Calculations on sphalerite-type cadmium telluride (ε$_{biax}$ = +0.5% in the (110) plane) with B3LYP yield a theoretical smallest valence-to-conduction band gap at the same k-point of 1.846 eV. Measurements on unstrained CdTe (F-43m) find a band gap of 1.45 eV (298 K). Calculations on Ba3Y2O6 (I4/mmm) with PBEsol yield a bulk modulus B of 92 GPa. Calculations on a sheet of HfSSe with LDA yield a theoretical E$_{gap}$ of 0.56 eV. Calculations on paramelaconite (Cu$_4$O$_3$) (-4.5% (001) biaxial strain, out-of-plane dimension fixed) with PBE yield a magnetic moment of 0.14 μB/atom. Calculations on FePd$_2$Pt (Fm$\bar{3}$m) (at 6 gigapascals) with WC yield a magnetic moment of 0.95 μB/atom. With HSE03, we obtain for V6O13 (C2/m) a highest spin moment of any atom of 0.815 μ_B. Calculations on Ga$_2$InN$_3$ (P6$_3$mc) with PBE+D3 yield an effective mass of electrons of 0.08 m_e. Calculations on fluorite hafnium dihydride with rSCAN yield a formation energy from the elements of -0.55 eV/atom. In the lab, HfH2 (I4/mmm) shows a formation enthalpy of -132.7 kJ/mol. Calculations on 2H-tungsten diselenide (P6$_3$/mmc) (ε$_{biax}$ = +3% in the (0001) plane) with GFN1-xTB (tight binding) yield a lowest optical phonon frequency at Γ (imaginary shown as negative) of 20.54 1/cm. With HSEsol, we obtain for MgGeN2 (R3m) a theoretical E$_{gap}$ of 1.40 eV. Experimentally, MgGeN2 (Pna21) has a band gap of 4.28 eV (film, optical transmittance). Calculations on AlVAs2Br2 (I-4m2) (+1% biaxial strain in the (001) plane) with r2SCAN (remark: doubtful) yield a density of states within about 0.2 eV of the Fermi energy of 0.991 states/eV per atom. Calculations on BaO$_6$PbZr$_2$ (Amm2) with PBEsol (remark: doubtful) yield a hole effective mass (harmonic mean over directions) of 1.626 m_e. Calculations on Al$_4$As$_2$BiSb (R3m) with MACE-MPA-0 (machine-learned potential) yield a shear modulus (VRH average) of 23.96 GPa, an isotropic Young's modulus in the Voigt–Reuss–Hill (VRH) scheme of 62.87 GPa, a second-order elastic constant C$_{11}$ of 89.90 GPa, a second-order elastic constant C$_{12}$ of 37.21 GPa, a second-order elastic constant C$_{13}$ of 35.91 GPa and a second-order elastic constant C$_{33}$ of 103.8 GPa. Calculations on a sheet of P$_2$S$_6$TiV (-1.6% equibiaxial in-plane strain) with LDA yield an average nearest-neighbor distance of 2.115 Å, a geometric thickness (center to center of the outermost atoms) of 3.172 Å, a smallest first-neighbour distance of vanadium of 2.399 Å and a maximum distance from V to its first-shell neighbors of 2.399 Å. Calculations on ordered Sc$_{0.5}$Ga$_{0.5}$N (P4/mmm) (in the ScInN$_2$ lattice) with PBEsol (remark: without LO-TO splitting) yield a highest phonon wavenumber at q = 0 (without LO–TO splitting) of 434 1/cm. Calculations on Al2Cu (P-3m1) (-2% biaxial strain in the (0001) plane) with PBEsol yield a density of states within about 0.2 eV of the Fermi energy of 0.218 states/eV per atom, a mean carrier speed at the Fermi energy of 10.89 10⁵ m/s, a strain energy E$_s$ of 8.077 meV atom⁻¹ and an average in-plane stress (σ$_{xx}$ + σ$_{yy}$)/2 (tensile > 0) of -4.538 GPa. With PBE, we obtain for NbOs$_2$ (Fd$\bar{3}$m) an atomic volume of 16.2 Å^3/atom. With revTPSS, we obtain for Nb4AlC3 (P63/mmc) (at 8 GPa) a density of states within about 0.4 eV of the Fermi energy of 0.286 states/eV per atom. Calculations on CuFPSn (P4/mmm) with PBE yield a theoretical E$_{gap}$ of 0.00 eV. Calculations on C$_5$Cr$_2$Hf$_2$Nb (R3m) ((10$\bar{1}$0)-layered antiferromagnetic order) with PBE yield a magnetic moment of 0.00 μB/atom. With PET-MAD-S 1.6 (machine-learned potential), we obtain for ordered Sn$_{0.5}$Ge$_{0.5}$O$_2$ (Cmmm) (+3% axial strain in the [100] direction) (remark: without LO-TO splitting) a highest phonon wavenumber at q = 0 (without LO–TO splitting) of 783 1/cm. With LDA, we obtain for wurtzite AlN (P63mc) a total (electronic + ionic) dielectric constant of 8.4. Measurements on it find a static permittivity of 9 (approximate). With PBE, we obtain for zirconium disulfide (ZrS$_2$) (P4$_2$/nmc) an atomic volume of 20.9 Å^3/atom. Calculations on VMn2Tl (Fm-3m) (on the lattice of VMn2Al) with r2SCAN (remark: doubtful) yield a density of states within about 0.2 eV of the Fermi energy of 0.560 states/eV per atom, a mean carrier speed at the Fermi energy of 3.651 10⁵ m/s, a spin polarisation of the electronic states near the Fermi level of -15.40 %, a shear modulus (VRH average) of 48.35 GPa, an isotropic Young's modulus in the Voigt–Reuss–Hill (VRH) scheme of 133.3 GPa and a second-order elastic constant C$_{11}$ of 203.6 GPa.